Calculated properties

| Compound | Symmetry | lab value | Functional | Result |
|---|---|---|---|---|
| YPO₄ (yttrium orthophosphate) | P2₁/c | YPO4 (I41/amd): band gap = 8.1 eV; YPO4 (xenotime (zircon type), I41/amd): density = 4.307 g/cm³ (299 K, X-ray diffraction) | hybrid DFT (HSE06) | theoretical minimum direct band gap 7.63 eV; theoretical band gap including spin-orbit coupling 7.63 eV; density ρ 4.48 g/cc; decomposition energy (negative if stable) 48 meV/atom |
| CuVO₃ | C2/c | - | hybrid DFT (HSE06) | theoretical minimum direct band gap 1.63 eV |
| RbZnP | P6₃/mmc | - | hybrid DFT (HSE06) | theoretical minimum direct band gap 1.42 eV; theoretical band gap including spin-orbit coupling 1.40 eV |
| MgCdGe₂As₄ | I-4 | - | hybrid DFT (HSE06) | theoretical minimum direct band gap 1.11 eV; theoretical band gap including spin-orbit coupling 1.04 eV |
| CdAs₂O₆ (cadmium metaarsenate) | P-31m | - | hybrid DFT (HSE06) | theoretical minimum direct band gap 4.64 eV; theoretical band gap including spin-orbit coupling 4.20 eV |
| InGaN₂ | I-42d | In0.5Ga0.5N (alloy, wurtzite, P63mc): band gap = 1.75 eV (film, 295 K, optical absorption) | hybrid DFT (HSE06) | theoretical minimum direct band gap 1.50 eV; theoretical band gap including spin-orbit coupling 1.50 eV |
| CuCd₂GaSe₄ | Pmn2₁ | - | hybrid DFT (HSE06) | theoretical minimum direct band gap 1.34 eV |
| Tl2CdTe2 | Ibam | - | hybrid DFT (HSE06) | theoretical minimum direct band gap 1.55 eV |